DFT results

With r2SCAN meta-GGA, we obtain for Ti₂HgZnO₆ (R3) (-1.2% uniaxial strain along [0001]) a mean lateral strain ε_lat of 0.254 %.
With DFT (PBEsol), we obtain for Cd4HgZnS6 (P3m1) a harmonic average of the effective mass of holes over crystal directions of 0.293 m0, a VRH shear modulus G of 18.26 GPa, an E_Hill of 49.93 GPa, a single-crystal elastic constant C11 of 85.55 GPa and a single-crystal elastic constant C12 of 51.22 GPa.
Calculations on TaGeSi (C2/c) with r2SCAN meta-GGA yield an electrical resistivity at 300 K of 31.0 μΩ-cm. Experiment gives TaGeSi (P6222) a resistivity of 60 μΩ cm (298 K).
Calculations on AlScO₃ (R3c) with PET-OMAD-S (machine-learned potential) yield a single-crystal elastic constant C44 of 101.9 GPa, a ν_VRH of 0.272, a v_L (polycrystal) of 8.818 km s⁻¹, a polycrystalline shear wave velocity of 4.936 km s⁻¹ and an elastic-constant Debye temperature T_D of 765.7 K. As measured, AlScO3 (Pnma) has a longitudinal speed of sound of 9.25 km/s (polycrystal, bulk density 4.15 g/cm3). As measured, AlScO3 (perovskite, Pnma) has a transverse speed of sound of 5.72 km/s (isotropic aggregate).
Calculations on ZrPtSn (F-43m) (+1.5% uniaxial strain along [001]) with HSE06 hybrid DFT yield a calculated direct band gap of 2.117 eV, a total energy per atom referenced to zero strain of 2.428 meV per atom and a longitudinal stress in uniaxial tension (+) or compression (−) of 2.450 GPa.
Calculations on Sr₂AsCl (R-3m) (+1% biaxial strain in the (0001) plane) with SevenNet-l3i5 (machine-learned potential) yield a total energy per atom referenced to zero strain of 1.001 meV per atom and an average in-plane normal stress (+ tensile, − compressive) of 0.503 GPa.
With DFT-LDA, we obtain for RuNaF₆ (R-3) (-0.5% biaxial strain in the (0001) plane) a maximum local spin moment of 2.030 μ_B.
With DFT (PBEsol), we obtain for Cd₂PbSeTe₂ (Cm) a mean atomic volume of 35.3 Å³/atom.
Calculations on InGa3AsSb3 (P3m1) (on the lattice of InGa3PSb3) with PET-MAD-S 1.6 (machine-learned potential) (remark: without LO-TO splitting) yield a highest Γ-point phonon frequency of 257 cm^-1.
With r2SCAN meta-GGA, we obtain for Rh₃Ti₂Mg (P4/mmm) an enthalpy of formation of -0.83 eV atom⁻¹.
Calculations on theta-Ni₂Si (P6₃/mmc) with DFT-LDA yield a mean atomic volume of 10.4 Å³/atom. Experiment gives Ni2Si (P63/mmc) a volume of 10.22 Å³/atom (diffraction).
With HSEsol, we obtain for Al₃Ga₃InN₇ (R3m) a calculated bandgap energy of 2.04 eV.
With r2SCAN meta-GGA, we obtain for cristobalite-type GeO₂ (P4₁2₁2) (-1% biaxial strain in the (100) plane) a unit-cell parameter c of 7.042 angstrom, a crystal density of 4.004 g cm⁻³, an avg. NN distance r_NN of 1.744 angstrom, a shortest Ge–neighbor distance in the first coordination shell of 1.744 angstrom, a maximum first-shell Ge–neighbour separation r_max of 1.746 angstrom and a lattice strain Δd/d_0 of the (100) planes of 0.281 %. Experiment gives unstrained GeO2 (amorphous, vitreous) a density of 3.637 g/cm³ (298 K). Experiment gives unstrained GeO2 (α-cristobalite type, P41212) a = 4.99, c = 7.06 Å.
Calculations on Mo₂Ta₂CN₃ (Pmm2) with HSE06 hybrid DFT yield a D(E) averaged from about 0.2 eV below to about 0.2 eV above E_F of 0.306 states/eV per atom.
With BEEF-vdW, we obtain for WPt8 (I4/mmm) an enthalpy of formation of -0.18 eV atom⁻¹.
With rVV10, we obtain for Mo₂VS₅Se (P3m1) a lowest q = 0 optical phonon frequency ν_opt (minus sign if imaginary) of 24.64 cm^-1.